At the GFN1-xTB (tight binding) level, TiO2 in P3221 (+1.6% biaxial strain in the (0001) plane, other dimensions held) shows a strain energy of 3.169 meV/atom and an average in-plane stress (tensile positive) of 1.844 GPa.

Experimentally, Si3N4 (P63/m) has a formation enthalpy of -828 kJ/mol (powder, 298.15 K, fluorine combustion calorimetry). At the PBEsol level, β-silicon nitride (P63 starting geometry) shows a ΔEf of -1.22 eV per atom.

At the PBE level, CaBi2O4 in Cmcm shows a relative energy vs. the R3m polymorph of 40.76 meV/atom.

According to WC, wurtzite gallium(III) phosphide in No. 186 (remark: doubtful: it includes the strain energy of another functional's geometry) has an E − EZB of 8.38 meV/atom.

As measured, BaZrO3 (Pm-3m) has a formation enthalpy of -1780 kJ/mol (298 K, Barin's thermochemical tables). At the PBE level, cubic BZO (relaxed from orthorhombic Amm2) (remark: doubtful: it includes the strain energy of another functional's geometry) shows a ΔEf of -3.28 eV per atom.

According to LDA, In₇NP₆ in No. 44 ([010]–[001] shear strain: +2.4%) has a strain energy of 1.962 meV/atom and a shearing stress (τ) of 1.116 GPa.

According to rev-vdW-DF2, SnGe3S2Se2 in Imm2 has a ΔEf of -0.33 eV per atom.

At the MACE-MPA-0 (machine-learned potential) level, LaMgSi in No. 109 shows a bulk elastic modulus of 59 GPa.

At the SevenNet-l3i5 (machine-learned potential) level, BaSrAs in No. 139 shows a lowest ω_opt(Γ) (< 0 if imaginary) of 15.19 cm-1.

At the PBE level, TaW in Pm-3m shows an average volume per atom of 17.0 Å³ per atom.

At the PBE level, Al₂AsSb in No. 115 (+1% (001) biaxial strain) shows an average volume per atom of 27.1 Å³ per atom.

According to PBEsol, MgZnAl4Se8 in F-43m has an average volume per atom of 21.5 Å³ per atom.